Calculated properties

formula	space group	case	method	remark	result	lab value
CLa6N2(100) surface	P-1, triclinic	10.7 Å thick	r2SCAN	doubtful: it includes the strain energy of another functional's geometry	surface energy γ 0.76 J/m²	-
ZrIrGa5	P4/mmm	-	vdW-DF2	-	electronic DOS in a window of about ±0.4 eV centered on the Fermi energy 0.382 states/eV per atom	-
As2Ga5P3(100) surface	C2, monoclinic	8.7 Å thick	HSE06@PBE	-	calculated E_gap 1.53 eV	bulk GaAs0.4P0.6 (alloy, F-43m): band gap 2.1 eV (300 K)
Ta	Im-3m	-	PBEsol	-	bulk elastic modulus 205 GPa	bulk modulus 194 GPa (bcc, ultrasonic measurement)
O9S2U	P-1, triclinic	N at the O position (N_O) (site 2 of 9), with 5.56% nitrogen	N12-SX	-	calculated highest occupied to lowest unoccupied eigenvalue gap 3.016 eV; net magnetic moment of the simulation cell (spin only) 1 μ_B; largest local magnetic moment (spin contribution) 0.534 μ_B	-
BaLa2O12SrTi4	I4/mmm, tetragonal	-	SevenNet-0 (machine-learned potential)	-	formation energy -3.23 eV per atom	-
FeO6Sc2Sr	R-3, rhombohedral	Ru at the Fe position (Ru_Fe), 1/4 substitution	r2SCAN	doubtful: two programs disagree under PBEsol	electronic DOS in a window of about ±0.4 eV centered on the Fermi energy 0.133 states/eV per atom; net magnetic moment of the simulation cell (spin only) 16 μ_B; largest local magnetic moment (spin contribution) 3.599 μ_B	-
BGaPSb	Cm, monoclinic	Si at the Sb position (Si_Sb) (site 3 of 3), 1/6 substitution	r2SCAN	-	lattice parameter along the a axis 19.46 angstrom; b-axis length 3.668 angstrom; c-axis lattice parameter 6.572 angstrom; mean dopant–neighbour distance over the 3 closest atoms 2.094 angstrom; relative change in mean atomic volume -3.209 %	-
MgNb2O8Zr	C2, monoclinic	-	r2SCAN	-	lattice parameter along the a axis 6.863 angstrom; b-axis length 10.62 angstrom; c-axis lattice parameter 4.939 angstrom	-
wadsleyite (Mg2SiO4)	Imma	Mn substituting for Si, 1 in 8	PBEsol	-	calculated highest occupied to lowest unoccupied eigenvalue gap 0.501 eV	-
NiRh4Zn	C2/m, monoclinic	-	r2SCAN+rVV10	-	formation energy -0.06 eV per atom	-
Ag2Al3Cu7(010) surface	Imm2, orthorhombic	16.6 Å thick	r2SCAN+D3(BJ)-ATM	-	surface energy γ 2.05 J/m²	-
Pt2Se5TaTe	Cm, monoclinic	-	SG4	-	electronic DOS in a window of about ±0.4 eV centered on the Fermi energy 0.313 states/eV per atom	-
MgOSc2(11-20) surface	R3m, rhombohedral	6.4 Å thick	r2SCAN+D3(BJ)	-	electronic DOS in a window of about ±0.2 eV centered on the Fermi energy 0.868 states/eV per atom	-
CdHg3Te4	I-42m, tetragonal	neutral Hg vacancy (V_Hg) (site 1 of 2), 32-atom supercell, elemental reference states	SCAN	doubtful: it includes the strain energy of another functional's geometry	formation energy E_f 1.61 eV	-
Ca4LaSr2(11-20) surface	P3m1, trigonal	9.7 Å thick	HISS	-	E_vac − EF 2.72 eV	-